DFT results

Experimentally, LuRhO3 (Pnma) has a formation enthalpy of -1180 kJ/mol (at 298 K, by a solid-electrolyte electrochemical cell). DFT (r2SCAN) predicts that LuRhO<sub>3</sub> (Pnma) has a formation energy per atom of -2.41 eV atom⁻¹.
DFT (r2SCAN) predicts that CaCdHf<sub>2</sub>O<sub>6</sub> (Pmn2<sub>1</sub>) has a formation energy per atom of -3.21 eV atom⁻¹.
DFT (r2SCAN) gives Li<sub>6</sub>Ge<sub>3</sub>IrO<sub>12</sub> (P1) a formation energy per atom of -1.82 eV atom⁻¹.
r²SCAN+U predicts that Mn<sub>3</sub>ZrF<sub>6</sub> (R-3m) has a formation energy per atom of -2.49 eV atom⁻¹.